Simulation summary

Formula & Theory & Volume per atom [Å3/atom] & measured \\
\hline
CsCl-type ScAg & DFT (PBEsol) & 19 & volume = 19.86 Å³/atom (diffraction) \\